ordered Al0.5Ga0.5As [#8], ordered, space group Cm, 44% unlike pairs by PBEsol → cell parameter a 14.91 Å, b lattice parameter 4.015 Å, cell parameter along the c axis 9.578 Å, mass density 4.452 g cm⁻³, mean nearest-neighbour (NN) spacing 2.458 Å, conventional unit cell angle β 105.8 degrees
Ge3Si3N8 [Pm], +1.5% biaxial strain in the (100) plane by PBEsol → cell parameter a 7.783 Å, b lattice parameter 3.040 Å, cell parameter along the c axis 7.949 Å, mass density 4.233 g cm⁻³, mean nearest-neighbour (NN) spacing 1.772 Å, shortest center-to-vertex distance in the Ge coordination polyhedron 1.826 Å
ordered SnTiS0.5Se3.5 [#156], uniaxially strained by +1.6% along [11-20] by rev-vdW-DF2 → cell parameter a 3.697 Å, cell parameter along the c axis 24.05 Å, mass density 5.306 g cm⁻³, mean nearest-neighbour (NN) spacing 2.617 Å, shortest center-to-vertex distance in the Sn coordination polyhedron 2.696 Å, d_max from Sn to its first coordination shell 2.710 Å
ordered Ta0.5Nb0.5WAs4 [#8], -3% (100) biaxial strain by r²SCAN → cell parameter a 13.86 Å, b lattice parameter 3.287 Å, cell parameter along the c axis 8.950 Å, mass density 10.17 g cm⁻³, mean nearest-neighbour (NN) spacing 2.526 Å, shortest center-to-vertex distance in the As coordination polyhedron 2.388 Å
MgCuSe2 [#156] by PBE → cell parameter a 4.039 Å, cell parameter along the c axis 6.779 Å, mass density 4.262 g cm⁻³, mean nearest-neighbour (NN) spacing 2.462 Å, shortest center-to-vertex distance in the Se coordination polyhedron 2.435 Å, d_max from Se to its first coordination shell 2.623 Å
Li3MoBr6 [#225], external pressure of 15 GPa by PBEsol → cell parameter a 9.303 Å, mass density 4.919 g cm⁻³, mean nearest-neighbour (NN) spacing 2.482 Å, mean distance d_avg of the 2 nearest atoms from the Br site 2.326 Å
Zr2CN [R-3m], -0.75% biaxial strain in the (0001) plane by PBEsol → cell parameter a 3.239 Å, cell parameter along the c axis 16.08 Å, mass density 7.109 g cm⁻³, mean nearest-neighbour (NN) spacing 2.297 Å, shortest center-to-vertex distance in the C coordination polyhedron 2.294 Å, d_max from C to its first coordination shell 2.294 Å
PbTiO2S [#25], external pressure of 3 GPa by PBEsol → cell parameter a 3.810 Å, b lattice parameter 4.819 Å, mass density 7.008 g cm⁻³, mean nearest-neighbour (NN) spacing 2.122 Å, shortest center-to-vertex distance in the Ti coordination polyhedron 1.763 Å, d_max from Ti to its first coordination shell 1.929 Å
LiMn4O8 [#166] by PBEsol → cell parameter a 5.637 Å, mass density 4.278 g cm⁻³
ordered W0.25Mo0.75Te2 [#44], uniaxially strained by -1% along [100] by rev-vdW-DF2 → cell parameter a 3.500 Å, b lattice parameter 28.20 Å, cell parameter along the c axis 6.134 Å, mass density 8.189 g cm⁻³, mean nearest-neighbour (NN) spacing 2.728 Å, shortest center-to-vertex distance in the W coordination polyhedron 2.732 Å
SiGe [P3m1] by PBEsol → cell parameter a 3.909 Å, cell parameter along the c axis 12.84 Å, mass density 3.937 g cm⁻³, mean nearest-neighbour (NN) spacing 2.391 Å, shortest center-to-vertex distance in the Ge coordination polyhedron 2.385 Å, d_max from Ge to its first coordination shell 2.418 Å
Nb2CN [P3m1], -1% uniaxial strain along [1-100] by PBE → cell parameter a 3.274 Å, cell parameter along the c axis 5.842 Å, mass density 6.434 g cm⁻³, mean nearest-neighbour (NN) spacing 2.031 Å, shortest center-to-vertex distance in the N coordination polyhedron 2.030 Å, d_max from N to its first coordination shell 2.116 Å
trimolybdenum silicide (Mo3Si) [#225] by PBE → cell parameter a 6.201 Å, mass density 8.801 g cm⁻³, mean nearest-neighbour (NN) spacing 2.685 Å [measured: Mo3Si (A15, Pm-3n): density 8.97 g/cm³ (from lattice constants, X-ray)]
Li8MnZnSi3 [#161] by PBE → cell parameter a 7.452 Å, cell parameter along the c axis 23.61 Å
lanthanum aluminium oxide (LaAlO3) [#140] by PBE → cell parameter a 5.387 Å, cell parameter along the c axis 7.672 Å, mass density 6.381 g cm⁻³, mean nearest-neighbour (NN) spacing 2.042 Å, shortest center-to-vertex distance in the Al coordination polyhedron 1.918 Å, d_max from Al to its first coordination shell 1.921 Å [measured: LaAlO3 (rhombohedral perovskite, R-3c): density 6.51 g/cm³]
ordered In0.5Ga1.5O3 [#8], +1% (010) biaxial strain by PBEsol → cell parameter a 12.72 Å, b lattice parameter 3.121 Å, cell parameter along the c axis 6.001 Å, mass density 6.005 g cm⁻³, mean nearest-neighbour (NN) spacing 1.895 Å, shortest center-to-vertex distance in the In coordination polyhedron 2.111 Å
Ga2Al2PN3 [Fmm2] by PBE → cell parameter a 6.704 Å, b lattice parameter 6.796 Å, cell parameter along the c axis 9.281 Å, mass density 4.185 g cm⁻³, mean nearest-neighbour (NN) spacing 1.991 Å
TaNb2CO2 [#8], uniaxially strained by +1.5% along [010] by PBE → cell parameter a 7.833 Å, b lattice parameter 3.013 Å, cell parameter along the c axis 5.924 Å, mass density 9.908 g cm⁻³, mean nearest-neighbour (NN) spacing 2.235 Å, shortest center-to-vertex distance in the C coordination polyhedron 2.219 Å
zirconium chloride (ZrCl4) [#13] by r2SCAN+D3(BJ) → cell parameter a 6.311 Å, b lattice parameter 7.352 Å, cell parameter along the c axis 6.220 Å, mass density 2.837 g cm⁻³, mean nearest-neighbour (NN) spacing 2.393 Å, conventional unit cell angle β 109.1 degrees [measured: a = 6.361, b = 7.407, c = 6.256 Å (X-ray diffraction, on the paper's own axes), density 2.803 g/cm³ (monoclinic, 288 K)]
Ti3CN2 [P-3m1], +0.8% biaxial strain in the (0001) plane by PBE → cell parameter a 3.050 Å, cell parameter along the c axis 7.375 Å, mass density 5.134 g cm⁻³, mean nearest-neighbour (NN) spacing 2.135 Å, shortest center-to-vertex distance in the Ti coordination polyhedron 2.130 Å, d_max from Ti to its first coordination shell 2.171 Å
Nb5N6 [P63/mcm] by PBE → cell parameter a 5.225 Å, cell parameter along the c axis 10.40 Å, mass density 7.407 g cm⁻³, mean nearest-neighbour (NN) spacing 2.156 Å, shortest center-to-vertex distance in the N coordination polyhedron 2.145 Å, d_max from N to its first coordination shell 2.199 Å [measured: a = 5.193, c = 10.38 Å (diffraction)]
Au2HgSnTe4 [#121], external pressure of 1 GPa by PBEsol → cell parameter a 6.382 Å, cell parameter along the c axis 12.53 Å, mass density 7.963 g cm⁻³, mean nearest-neighbour (NN) spacing 2.716 Å, mean distance d_avg of the 4 nearest atoms from the Hg site 2.820 Å
TaNb2VO10 [#6], uniaxially strained by -1% along [010] by r²SCAN → cell parameter a 3.954 Å, b lattice parameter 3.733 Å, cell parameter along the c axis 12.74 Å, mass density 5.103 g cm⁻³, mean nearest-neighbour (NN) spacing 1.820 Å, shortest center-to-vertex distance in the V coordination polyhedron 1.601 Å
TaCrCo [#38] by PBE → cell parameter a 7.991 Å, b lattice parameter 4.815 Å, cell parameter along the c axis 8.238 Å
Fe2Co2N [#123], -1.6% (001) biaxial strain by PBE → cell parameter a 3.726 Å, cell parameter along the c axis 3.723 Å, mass density 7.825 g cm⁻³, mean nearest-neighbour (NN) spacing 2.017 Å, shortest center-to-vertex distance in the N coordination polyhedron 1.862 Å, d_max from N to its first coordination shell 1.863 Å
ordered In0.5Ga0.5P0.5Sb0.5 [#25] by PBEsol → cell parameter a 4.186 Å, b lattice parameter 4.251 Å, cell parameter along the c axis 6.033 Å, mass density 5.216 g cm⁻³, mean nearest-neighbour (NN) spacing 2.519 Å
AgCuS2 [P21/c], -0.75% biaxial strain in the (001) plane by PBE → cell parameter a 5.556 Å, b lattice parameter 4.698 Å, cell parameter along the c axis 6.131 Å, mass density 4.992 g cm⁻³, mean nearest-neighbour (NN) spacing 2.317 Å, shortest center-to-vertex distance in the S coordination polyhedron 2.273 Å
Mn4CoBi2 [#140] by PBE → cell parameter a 10.34 Å, cell parameter along the c axis 4.877 Å
Sn6C5 [#12] by PBEsol → cell parameter a 5.909 Å, b lattice parameter 10.07 Å, cell parameter along the c axis 5.913 Å, mass density 7.790 g cm⁻³, mean nearest-neighbour (NN) spacing 2.345 Å, conventional unit cell angle β 110.6 degrees
GeSi2N4 [#6], -2.4% (001) biaxial strain by PBEsol → cell parameter a 7.571 Å, b lattice parameter 2.896 Å, cell parameter along the c axis 7.840 Å, mass density 4.078 g cm⁻³, mean nearest-neighbour (NN) spacing 1.740 Å, shortest center-to-vertex distance in the N coordination polyhedron 1.718 Å
PbSnCTe [#160], uniaxially strained by +3% along [11-20] by rev-vdW-DF2 → cell parameter a 3.488 Å, cell parameter along the c axis 28.09 Å, mass density 7.645 g cm⁻³, mean nearest-neighbour (NN) spacing 2.396 Å, shortest center-to-vertex distance in the Pb coordination polyhedron 2.409 Å, d_max from Pb to its first coordination shell 2.409 Å
ordered Ta0.5Nb0.5N [#187] by PBE → cell parameter a 2.956 Å, cell parameter along the c axis 11.57 Å, mass density 11.46 g cm⁻³, mean nearest-neighbour (NN) spacing 2.233 Å